Benchmark for Cu3Au-type MnPt3

Net moment: calculated: SCAN 1.138 μB/atom; DFT (PBE) 1.058 μB/atom; TPSS 1.066 μB/atom; MGGAC 1.19 μB/atom; LDA+SOC 1.018 μB/atom; PBEsol+SOC 1.041 μB/atom; DFT-LDA 1.023 μB/atom; revPBE 1.061 μB/atom; DFT (PBEsol) 1.048 μB/atom; HLE17 1.238 μB/atom; DFT (r2SCAN) 1.148 μB/atom; hybrid DFT (HSE06) 1.265 μB/atom; rev-vdW-DF2 1.046 μB/atom; MS2 1.081 μB/atom | lab: 1.01 μB (saturation moment per atom); 1.03 μB (saturation moment per atom, Cu3Au type, 77 K)
Volume: calculated: PET-OMat-S (machine-learned potential) 15.09 Å³/atom; MS2 14.51 Å³/atom; r2SCAN+rVV10 14.84 Å³/atom; revTPSS 14.57 Å³/atom; AM05 14.41 Å³/atom; BLYP 16.02 Å³/atom; WC 14.68 Å³/atom; DFT (PBE) 15.14 Å³/atom; DFT-LDA 14.15 Å³/atom; DFT (PBEsol) 14.51 Å³/atom; SevenNet-l3i5 (machine-learned potential) 15.22 Å³/atom; DFT (r2SCAN) 14.94 Å³/atom; hybrid DFT (HSE06) 15.04 Å³/atom; SevenNet-0 (machine-learned potential) 15.22 Å³/atom | lab: 14.83 Å³/atom (diffraction); 14.80 Å³/atom (diffraction)
Lattice constant a: calculated: DFT (PBEsol) 3.872 Å; DFT-LDA 3.838 Å; DFT (PBE) 3.926 Å; DFT (r2SCAN) 3.909 Å | lab: 3.9 Å (cP4); 3.89 Å; 3.897 Å (diffraction)